Crystal	Space group	System	Functional	Remark	Result	experiment
Hf2ZrC2N	Cm	-	r²SCAN	-	DOS near EF (about ±0.4 eV) 0.159 states/eV per atom; Zr3C2N–Hf3C2N mixing energy (P-3m1 endmembers as reference) 3.886 meV atom⁻¹	-
Zr2CoNiBi2	P-4m2	-	r²SCAN	-	K0 123 GPa	-
CuGa3Al2O8	Imm2	point defect F_O (next to 2 Al and 2 Ga), 1 in 16	r²SCAN	-	cell length a 5.846 Å; cell length b 5.866 Å; c-axis length 8.330 Å; mean distance between the dopant and its 4 nearest neighbours 2.163 Å; lattice volume change on a per-atom basis 3.880 %	-
TlHgInCl6	P312	neutral point defect Li_i, 27-atom cell, from the pure elements	AM05	doubtful: it includes the strain energy of another functional's geometry	ΔEf -1.30 eV	-
CaLa	-	(110)-oriented film, about 10 Å thick ({100} on the underlying cubic axes), with Ba for the outermost Ca	GGA-PBEsol	-	average nearest-neighbor distance 3.516 Å; vertical distance between the top and bottom atoms 9.322 Å; dNN between a substituted site and the rest of the film 3.816 Å	-
Y5ZrN6	C2/m	(010) surface, 5.1 Å film	r²SCAN+SOC	-	work function Φ 2.27 eV	-
Ta2Nb2CN3	P-3m1	(11-20) facet, 6.1 Å film	HSE	-	work function Φ 3.69 eV	-
wolframite-type scandium orthotantalate	-	point defect Mo_Ta, 1 in 4	GW (G0W0@r²SCAN)	-	calculated widest DOS gap near the Fermi level EF 2.350 eV; calculated electronic gap between occupied and empty levels 2.027 eV	-
Cd2Zn2SSe3	Amm2	point defect Bi_Se (site 2 of 2), 1 in 12	r²SCAN	-	substitution energy 2.88 eV	-
La2Ir2ZnPd	C2/m	-	HSE	-	calculated Eg 0.00 eV	-
W2Rh3Co3	P-6m2	-	HSE	-	DOS near EF (about ±0.4 eV) 0.348 states/eV per atom; near-EF spin polarization 2.14 %; largest local spin magnetic moment μ_spin 1.837 μ_B	-
Y2CuAl3	P63/mmc	(10-10) facet, 4.8 Å film	GGA-PBEsol	-	DOS near EF (about ±0.2 eV) 0.964 states/eV per atom	-
CaLaGaS4	P21/m	-	GGA-PBEsol	-	conduction-band effective mass 0.50 m₀	-
BeGeN2	Pna21	(100) facet, 12.9 Å film	WC	-	calculated direct gap Eg,dir 1.510 eV	bulk BeGeN2 (Pmc21): band gap = 4.9 eV (powder, diffuse reflectance)
NaTmS2	R-3m	point defect Zr_Tm, 25% Zr	GGA-PBEsol	-	cell length a 3.871 Å; c-axis length 19.69 Å; mean distance between the dopant and its 6 nearest neighbours 2.585 Å; lattice volume change on a per-atom basis -1.476 %	-
Cu4ZnAl	C2/m	(010) facet, 5.2 Å film	DFT-LDA	-	DOS near EF (about ±0.2 eV) 0.319 states/eV per atom	-
Co2AgCu	I4/mmm	neutral Co vacancy, 36-atom cell, from the pure elements	r²SCAN	-	ΔEf 1.12 eV	-
hafnium disilicide (HfSi2)	-	(0001)-oriented film, about 11 Å thick, with Nb for the outermost Hf	GGA-PBEsol	-	work function Φ 4.04 eV	-
Cu2CdSiS3Se	Cm	point defect As_S (site 1 of 2), 1 in 12	DFT-LDA	doubtful: it includes the strain energy of another functional's geometry	substitution energy 1.89 eV	-
Zr4AuAs	P4/mcc	Sc substituting for Zr, 1 in 16	HSE	-	DOS near EF (about ±0.4 eV) 0.635 states/eV per atom	-
K2TiS3	C2/c	neutral point defect V_S (3-fold site), 24-atom cell	B3PW91	-	calculated widest DOS gap near the Fermi level EF 2.029 eV; calculated electronic gap between occupied and empty levels 1.129 eV	-
MgCdTe2	Pmc21	point defect Bi_Mg, 1 in 8	r²SCAN+D4	-	calculated widest DOS gap near the Fermi level EF 1.058 eV; calculated electronic gap between occupied and empty levels 0.648 eV	-
SrCaHgAs2	Cmc21	-	PBEsol+D3	doubtful: the gap is so narrow that the bands may be inverted	conduction-band effective mass 0.05 m₀	-
Mg2ZnIn8	P4/mmm	-	GGA-PBEsol	-	DOS near EF (about ±0.4 eV) 0.439 states/eV per atom	-